First-principles data

| Crystal | Symmetry | System | measured | Functional | Remark | Result |
|---|---|---|---|---|---|---|
| La2STeH2 | P-3m1, no. 164 | uniaxial strain ε = +3% along [1-100] | - | MVS | - | calculated smallest direct gap 2.240 eV |
| Hg3Zn3SSe5 | P3m1 | +3.6% biaxial strain in the (0001) plane, other dimensions held | - | DFT-r2SCAN | doubtful: the gap is so narrow that the bands may be crossed or inverted | calculated smallest direct gap 0.039 eV |
| GaAgS2 | R-3m, no. 166 | applied [11-20]–[1-100] shear of +2.25% | unstrained GaAgS2 (chalcopyrite, I-42d): band gap 2.63 eV (direct) | evGW0@r2SCAN | - | calculated smallest direct gap 2.506 eV |
| AlGaBSb3 | Cm, no. 8 | - | - | GW (G0W0@r2SCAN) | - | calculated smallest direct gap 1.072 eV |
| ZnTe | P6422 | - | ZnTe (sphalerite, F-43m): band gap 2.25 eV (at Γ) | DFT-r2SCAN | - | calculated smallest direct gap 0.994 eV |
| Zn5MgSe2Te4 | P3m1, no. 156 | uniaxial strain ε = +1.5% along [1-100] | - | M06-SX | - | calculated smallest direct gap 1.710 eV |
| Al4N2PAs | Pmm2, no. 25 | - | - | HSE06+D3(BJ) | - | calculated smallest direct gap 0.512 eV; median energy of the optical transitions 5.378 eV |
| Zn4SiGeO8 | C2/m, no. 12 | - | - | DFT-HSE06 | - | calculated smallest direct gap 3.691 eV; median energy of the optical transitions 12.65 eV |
| Nb2O5 | C2/m | +1.12% shear strain between [100] and [010] | unstrained Nb2O5 (orthorhombic T-phase, Pbam): band gap 3.42 eV (powder, UV-vis spectroscopy) | DD-r2SCANH | - | calculated smallest direct gap 5.255 eV |
| C24H18N6 | P-1, no. 2 | pressurized to 1 GPa | - | HSEsol | - | calculated smallest direct gap 0.527 eV |
| NaAgBaSe2 | Cmme, no. 67 | - | - | DFT-HSE06 | - | calculated smallest direct gap 2.024 eV; shear modulus (Hill average) 14.25 GPa; Young's modulus (Hill average) 37.58 GPa; Poisson's ratio (Hill average) 0.318; longitudinal speed of sound in a polycrystal 3.203 km/s; transverse speed of sound in a polycrystal 1.654 km/s |
| C2H8FN4O4P | Cc, no. 9 | uniaxial strain ε = -0.8% along [001] | - | HSE06+D3 | - | calculated smallest direct gap 6.695 eV; energy relative to the unstrained cell 0.072 meV/atom; uniaxial stress, positive in tension -0.093 GPa |
| C14H12N2Se4 | P-1, no. 2 | pressurized to 2 GPa | - | DD-r2SCANH | - | calculated smallest direct gap 1.459 eV |
| CH8AsN3O4 | P21/c, no. 14 | - | - | MGGAC | - | calculated smallest direct gap 5.178 eV |
| CdLaPS | R-3m, no. 166 | - | - | r2SCANh | - | calculated smallest direct gap 1.562 eV |
| CdBaO2 | P4/nmm, no. 129 | - | - | DFT-HSE06 | - | calculated smallest direct gap 3.073 eV; median energy of the optical transitions 8.346 eV |